First-principles data

Crystal  Space group  Case  Functional  Remark  ΔEf [eV atom⁻¹]  measured
SiGe  P63/mmc, hexagonal  -  DFT-PBEsol  -  0.3  -
CrNbN2  R-3m, rhombohedral  -  DFT-PBE  doubtful: it includes the strain energy of another functional's geometry  -0.7  -
K3MoCl6  Fm-3m, cubic  -  DFT-PBEsol  -  -1.5  -
Ag3Au3Sn2  R3m, rhombohedral  -  DFT (r2SCAN)  doubtful: it includes the strain energy of another functional's geometry  0.0  -
HfTa2WC4  R3m, rhombohedral  -  rVV10  doubtful: it includes the strain energy of another functional's geometry  -0.5  -
Cd4MnO5  C2/m, monoclinic  -  PBE+U  -  -1.5  -
In3PAs2  C2, monoclinic  ordered, space group C2, 50% unlike pairs  r²SCAN+D3(BJ)  doubtful: it includes the strain energy of another functional's geometry  -0.4  -
CeYCo4Si4  C2/m  -  rVV10  doubtful: it includes the strain energy of another functional's geometry  -0.7  -
Sr2HfNbO6  I4/m, tetragonal  -  revTPSS  doubtful: it includes the strain energy of another functional's geometry  -3.0  -
Fe3Ni5  Pmm2  -  PET-OMat-S (machine-learned potential)  -  0.0  -
NiAs-type BaO  P63/mmc, hexagonal  -  DFT (r2SCAN)  -  -2.7  BaO (NaCl type, Fm-3m): formation enthalpy -553.5 kJ/mol, or -2.868 eV/atom (298 K)
Pt2Si  Pnma, orthorhombic  -  DFT-PBE  doubtful: it includes the strain energy of another functional's geometry  -0.6  Pt2Si (I4/mmm): formation enthalpy -190 kJ/mol (298.15 K, calorimetry)
Au2PdIn  P4/mmm, tetragonal  -  DFT (LDA)  -  -0.3  -
Y4Bi2NbSbO14  C2/m, monoclinic  -  DFT-PBE  -  -2.6  -
NaPb  P4/mmm, tetragonal  -  PET-MAD-S 1.6 (machine-learned potential)  -  -0.2  NaPb (I41/acd): formation enthalpy -11 kcal/mol (298 K)
Nb5Si3  I4/mcm, tetragonal  -  DFT-PBE  -  -0.7  formation enthalpy -108 kcal/mol (298 K)
Li2TaNbO6  R3, rhombohedral  -  DFT (LDA)  -  -2.9  -
TiWCo4  R-3m, rhombohedral  -  MACE-MPA-0 (machine-learned potential)  -  -0.1  -
AlB3N2Sb2  P3m1, trigonal  -  rev-vdW-DF2  -  0.3  -
cubic perovskite PbHfO3  -  -  DFT (LDA)  doubtful: it includes the strain energy of another functional's geometry  -2.9  -
GaSc3N4  Imma, orthorhombic  -  LAK  doubtful: it includes the strain energy of another functional's geometry  -1.6  -
yellow TlI  -  -  r²SCAN+rVV10  -  -0.9  formation enthalpy -123.8 kJ/mol (298 K)
TiSeTe  Pm, monoclinic  -  PBE+D3(BJ)  -  -0.9  -
VNbO4  P-4m2, tetragonal  -  DFT-PBE  -  -2.4  -
Sr2PbTiO6  I4/m, tetragonal  -  rSCAN  doubtful: it includes the strain energy of another functional's geometry  -2.7  -
Ni2Cu3Al3  C2/m  -  DFT-PBEsol  -  -0.3  -
Ta3Zr2CrN6  P3m1, trigonal  -  DFT-PBEsol  -  -1.1  -
Sn4PbGe5  R3m, rhombohedral  -  rSCAN  -  0.1  -
Ag2TaNbO6  R-3, rhombohedral  -  DFT (r2SCAN)  doubtful: it includes the strain energy of another functional's geometry  -2.2  -
SrInCrO4  I4mm, tetragonal  -  DFT (r2SCAN)  not the ground state  -2.2  -
MoZr2Se6  C2/m, monoclinic  -  rev-vdW-DF2  not the ground state; doubtful: it includes the strain energy of another functional's geometry  -1.0  -
TaZrCN  R3m, rhombohedral  -  rSCAN  doubtful: it includes the strain energy of another functional's geometry  -1.3  -